Calculated properties

- Sr3CaRu2O9 in P21/c: HSE06 hybrid DFT (remark: not the ground state) computed largest Eg near the Fermi energy 1.943 eV, computed occupied-unoccupied gap 1.943 eV, highest spin moment of any atom 2.128 Bohr magnetons; vs measured: ordered moment = 1.77 μB (for Ru, 1.5 K, neutron powder diffraction)
- chalcopyrite ZnSnP2, Mg replacing Sn, 1 in every 10 substituted: B3PW91 (remark: doubtful: the k-mesh, or the interpolation on it, may be too coarse) computed largest Eg near the Fermi energy 1.311 eV, total spin moment ms of the cell 2 Bohr magnetons, highest spin moment of any atom 0.086 Bohr magnetons; vs measured: undoped ZnSnP2 (I-42d): band gap = 1.66 eV
- Zn2PN3 in Cm, No. 8: HSE06 hybrid DFT computed largest Eg near the Fermi energy 4.198 eV, computed occupied-unoccupied gap 4.198 eV; vs measured: Zn2PN3 (Cmc21): band gap = 3.8 eV (powder, 295 K, diffuse reflectance)
- LiAuS2 in C2/m, No. 12, P replacing S, P doping level: 5.56%: HSE06 hybrid DFT computed largest Eg near the Fermi energy 0.251 eV, computed occupied-unoccupied gap 0.251 eV, total spin moment ms of the cell 0.998 Bohr magnetons, highest spin moment of any atom 0.315 Bohr magnetons
- CsLiCdTe2 in I-4m2, Rb substituting for Cs, 1 in 9: HSE06 hybrid DFT computed largest Eg near the Fermi energy 2.369 eV, computed occupied-unoccupied gap 2.369 eV
- LaAgGeTe3 in P21/m, neutral Te-on-Ge antisite, 24-atom cell: WC computed largest Eg near the Fermi energy 0.378 eV, computed occupied-unoccupied gap 0.378 eV
- BaCu3O4 in Cmmm, No. 65, Co replacing Cu (site 2 of 2), 1 in every 12 substituted: HSE06 hybrid DFT (remark: doubtful) computed largest Eg near the Fermi energy 2.037 eV, computed occupied-unoccupied gap 2.037 eV, total spin moment ms of the cell 6 Bohr magnetons, highest spin moment of any atom 2.598 Bohr magnetons
- Sb2SeTe2 in Pnma, As substituting for Se, 1 in 8: r2SCANh (remark: doubtful: it relaxed to a cell whose proportions differ from the given one's by over 8%) computed largest Eg near the Fermi energy 0.602 eV, computed occupied-unoccupied gap 0.602 eV, total spin moment ms of the cell 1 Bohr magnetons, highest spin moment of any atom 0.485 Bohr magnetons; vs measured: undoped Sb2SeTe2 (R-3m): band gap = 0.34 eV (296 K, optical transmission)